| crystal | symmetry | system | functional | remark | result | expt. |
|---|---|---|---|---|---|---|
| NaCl-type strontium oxide | - | - | SG4 | - | V/N 17 Å^3/atom | volume = 17.01 Å³/atom (diffraction) |
| Rb$_{2}$Na$_{2}$HfTe$_{4}$ | No. 21 | - | PET-OMat-S (machine-learned potential) | - | V/N 44 Å^3/atom | - |
| Mg$_{2}$CuGaSe$_{4}$ | No. 121 | - | DFT-PBEsol | - | V/N 24 Å^3/atom | - |
| Li$_{2}$MnSnSe$_{4}$ | No. 82 | - | DFT-PBEsol | - | electron effective mass m* 0.87 m_0 | - |
| AuCu | R-3m | - | DFT-HSE06 | - | E$_{f}$ 0.0 eV per atom | AuCu (phase not stated): formation enthalpy = -4.46 kcal/mol (298.15 K) |
| Al4GaInTe6 | Cm, monoclinic | - | r2SCAN+D3(BJ) | - | average distance between Ga and its 4 nearest neighbours 2.648 angstrom; average distance between In and its 4 nearest neighbours 2.790 angstrom | - |
| TiIrPtFe | No. 47 | - | DFT-PBEsol | - | total magnetic moment per atom 0.5 μB/atom | - |
| Ni3TeO6-type ScSbMn$_{2}$O$_{6}$ | - | - | DFT-PBEsol | not the ground state | largest local spin magnetic moment μ$_{spin}$ 4.175 μ_B | ordered moment = 4.62 μB (for Mn, 4 K, neutron powder diffraction) |
| Cs$_{3}$La$_{3}$S$_{3}$Te$_{2}$Se | No. 8 | - | DFT-PBEsol | - | theoretical lowest direct bandgap 2.010 eV | - |
| Zr$_{2}$N$_{2}$O | No. 139 | - | vdW-DF3-opt1 | - | minimum optical phonon frequency ω$_{min}$ at the Γ point (imaginary modes negative) 158.2 cm⁻¹ | - |
| V$_{6}$Pd$_{2}$CuAu | No. 38 | uniaxial strain ε = -2% along [001] | DFT-r2SCAN | - | unit-cell edge length a 4.304 angstrom; b 4.307 angstrom; c-axis length 14.86 angstrom; ρ$_{calc}$ 9.390 g/cm3; average nearest-neighbor distance 2.573 angstrom; smallest first-neighbour distance of copper 2.636 angstrom | - |
| InAl$_{5}$AsSb$_{5}$ | No. 156 | at p = 1.5 GPa | DFT-PBEsol | - | minimum optical phonon frequency ω$_{min}$ at the Γ point (imaginary modes negative) 29.29 cm⁻¹ | - |
| Pt$_{7}$Te | No. 225 | - | WC | - | D(E) averaged from about 0.2 eV below to about 0.2 eV above E$_{F}$ 1.368 states/eV per atom | - |
| CuAl | No. 67 | - | BEEF-vdW | - | V/N 14 Å^3/atom | CuAl (C2/m): volume = 14.03 Å³/atom (diffraction) |
| BaCuSn | P63/mmc | - | DFT-r2SCAN | - | E$_{f}$ -0.4 eV per atom | - |
| CaPtCuSi2 | I-4m2 | - | DFT-PBEsol | - | V/N 16 Å^3/atom | - |
| CsCa$_{4}$P$_{2}$As | No. 123 | - | mTASK | - | electron effective mass m* 1.07 m_0 | - |
| GeAs2S4 | R-3m | - | optB86b-vdW | doubtful: it includes the strain energy of another functional's geometry | E$_{f}$ -0.3 eV per atom | - |
| shandite-type Ni$_{3}$In$_{2}$Se$_{2}$ | - | - | r2SCAN+rVV10 | - | V/N 17 Å^3/atom | - |
| V2ZnPd5 | I4/mmm | - | DFT-PBEsol | - | D(E) averaged from about 0.2 eV below to about 0.2 eV above E$_{F}$ 1.042 states/eV per atom; spin polarization ratio near the Fermi energy 91.96 %; Voigt–Reuss–Hill shear modulus 79.80 GPa; Young's modulus (Voigt–Reuss–Hill average) 210.1 GPa; elastic modulus C$_{11}$ 315.7 GPa; elastic modulus C$_{12}$ 96.23 GPa | - |
| Cd4SSe3 | Pm | +1.6% biaxial strain in the (001) plane, other dimensions held | r2SCANh | - | theoretical band gap 1.6 eV | - |
| InGaPSb | R3m | on the lattice of InGaAsSb | DFT-r2SCAN | - | average nearest-neighbor distance 2.609 angstrom; average distance from the P site to its 4 nearest neighbors 2.587 angstrom | - |
| SnGeC4 | P3m1 | - | DFT-HSE06 | - | theoretical band gap 0.0 eV | - |
| Ti$_{6}$Ga$_{2}$C | No. 189 | - | GAM | - | D(E) averaged from about 0.2 eV below to about 0.2 eV above E$_{F}$ 0.625 states/eV per atom | - |
| Bi4Se4I3Cl | Cm | - | r2SCAN+D3(BJ) | - | electron effective mass m* 0.45 m_0 | - |
| VZrCrRu | No. 99 | - | DFT-r2SCAN | doubtful | D(E) averaged from about 0.2 eV below to about 0.2 eV above E$_{F}$ 0.703 states/eV per atom; Fermi-surface average of v$_{F}$ 3.407 10⁵ m/s; spin polarization ratio near the Fermi energy -60.72 %; largest local spin magnetic moment μ$_{spin}$ 1.884 μ_B | - |
| Sr3Ga3Ge2SbO14 | P321 | - | DFT-PBEsol | - | bulk elastic modulus 102 GPa | - |
| LuIrF6 | R-3 | - | DFT-r2SCAN | - | bulk elastic modulus 19 GPa | - |
| Mg$_{6}$Se$_{5}$S | No. 189 | - | PET-OMAD-S (machine-learned potential) | - | bulk elastic modulus 64 GPa | - |
| ScAgS$_{2}$ | No. 164 | - | DFT-PBEsol | - | electron effective mass m* 0.36 m_0 | - |
| Ti6ZnSb2 | P-62m | - | DFT-r2SCAN | - | ρ$_{calc}$ 6.128 g/cm3; average nearest-neighbor distance 2.679 angstrom; unit-cell edge length a 7.165 angstrom; c-axis length 3.633 angstrom; average distance from the Zn site to its 6 nearest neighbors 2.506 angstrom | - |
| TiNb5W2Al4 | I4mm | +3.6% shear strain between [110] and [001] | DFT-r2SCAN | - | minimum optical phonon frequency ω$_{min}$ at the Γ point (imaginary modes negative) 44.35 cm⁻¹ | - |